DFT results

crystal; space group; case; functional; remark; result; experimental value
Ti₄IrAu; P4/mmm; -; HSE06; doubtful: the average over energy may be far from the value at the Fermi level itself, and can even change the other way; density of states within about 0.2 eV of the Fermi level 0.318 states/eV per atom; -
hexagonal lanthanum oxide; -; under uniaxial strain of -1% in the [112̄0] direction; LAK; -; "energy relative to the unstrained cell 0.524 meV/atom; uniaxial stress, positive in tension -0.907 GPa"; -
Li₂Al₂Se₃Te; Pm; -; HSE06+D3(BJ); -; theoretical band gap 1.29 eV; -
Cd₅MgSTe₅; Pmm2; -; r2SCAN; -; volume 33.2 Å³ per atom; -
MgB₂GeO₆; R3̄; shear strain of +1.5% between the [11̄00] and [0001] directions; TM; -; "hole mass (harmonic mean over directions) 1.469 m_e; energy relative to the unstrained cell 0.398 meV/atom; shear stress 1.191 GPa"; -
In₄TeSe₂S; P3m1; -; SevenNet-l3i5+D3(BJ) (machine-learned potential); -; volume 30.6 Å³ per atom; -
Bi8O8Te3S; P4/mmm; -; SCAN+rVV10; -; density of states within about 0.4 eV of the Fermi level 0.036 states/eV per atom; -
4H-germanium; -; under uniaxial strain of +3% in the [0001] direction, other dimensions fixed; HSE06; -; theoretical band gap 0.18 eV; -
Cd3Zn3SeTe5; P3m1; -; PBE0@PBE; -; theoretical smallest direct gap 1.670 eV; -
Co₅Ni₃; Cmmm; under uniaxial strain of +2.25% in the [100] direction; PBEsol; -; magnetic moment 1.26 μB per atom; -
Au2CuGa; Fm-3m; -; PET-MAD-S 1.6 (machine-learned potential); -; volume 15.2 Å³ per atom; -
beta-iron disilicide; -; 2 GPa; M08-SO; -; theoretical smallest direct gap 4.013 eV; FeSi2 (β, Cmce) at ambient pressure: smallest direct gap = 0.85 eV (298 K, optical measurements)
MgPd₆Ga; P4/mmm; -; MACE-MPA-0 (machine-learned potential); -; formation energy -0.46 eV per atom; -
C₈H₆N₂O₂Te₄; P1̄; 8 GPa; r2SCAN; -; density of states within about 0.4 eV of the Fermi level 0.044 states/eV per atom; -
Ta2O5; I4/mmm; -; PBEsol; -; energy relative to the Cmmm structure 149.9 meV/atom; -
Be₂HgSe₃; Cc; -; r2SCAN; -; hole mass (harmonic mean over directions) 0.423 m_e; -
MnIr₂; Cmcm; -; SevenNet-0 (machine-learned potential); not the ground state; lowest optical phonon at the zone centre (negative if imaginary) 46.40 cm⁻¹; -
SbSeI (antimony selenoiodide); P6₃mc; -; r2SCAN+D4; -; electron effective mass 6.66 electron masses; -
TaMoRh2; P4/mmm; at 7.5 GPa; r2SCAN; -; change in volume -2.571 %; -
perovskite ScVO₃; -; under uniaxial strain of +1% in the [010] direction; HSE06; -; magnetic moment 0.40 μB per atom; -
Mn₆C₂O; P4₂/mnm; -; HSE06; doubtful: the cell isn't fully relaxed; volume 13.1 Å³ per atom; -
La2YAg3O6; C2/m; -; SevenNet-l3i5 (machine-learned potential); -; lowest optical phonon at the zone centre (negative if imaginary) 51.68 cm⁻¹; -
ScRe5; C2/m; -; r2SCAN; -; volume 15.3 Å³ per atom; -
MnPt₇; Cmmm; +1.5% (001) biaxial strain; PBEsol+DMFT; -; "largest lasting moment of a d shell in the paramagnet 3.936 μB; largest instantaneous moment of a d shell 4.045 μB"; -
UMn₂Ge₂; I4/mmm; +1.2% (001) biaxial strain; PBEsol; -; "lattice constant a 3.903 Å; lattice constant c 10.51 Å; density 10.23 g/cm³; mean distance to the nearest neighbour 2.521 Å; shortest distance from Mn to its first shell of neighbours 2.395 Å; longest distance from Mn to its first shell of neighbours 2.395 Å"; unstrained UMn2Ge2 (I4/mmm): a = 3.989, c = 10.76 Å (diffraction)
Mg₃STe₂; P3m1; -; r2SCAN; -; bulk modulus 42 GPa; -
K₃NbO₄; I4̄2m; -; r2SCAN; -; bulk modulus 36 GPa; -
WSi; P213; +4.5% uniaxial strain along [111]; LDA; -; "density of states within about 0.2 eV of the Fermi level 0.604 states/eV per atom; energy relative to the unstrained cell 29.75 meV/atom; uniaxial stress, positive in tension 14.73 GPa"; -
CH₇Ga₃O; P1̄; -; HSE06+D3(BJ); -; theoretical smallest direct gap 3.746 eV; -
CaWSe₄; I4₁/a; -; PBEsol; -; "onset of strong absorption (10 per μm) 1.331 eV; reflectance at 589 nm 35.19 %; refractive index at 589 nm 3.257; extinction coefficient at 589 nm 1.407; refractive index at 193 nm 1.641; extinction coefficient at 193 nm 1.380"; -
Zr3TiAs4; P3m1; at 2.5 GPa; HSE06; -; theoretical band gap 0.00 eV; -
Sn₂BiScSe₂S₃; Cm; +3.6% (001) biaxial strain; r2SCAN; -; electron effective mass 0.23 electron masses; -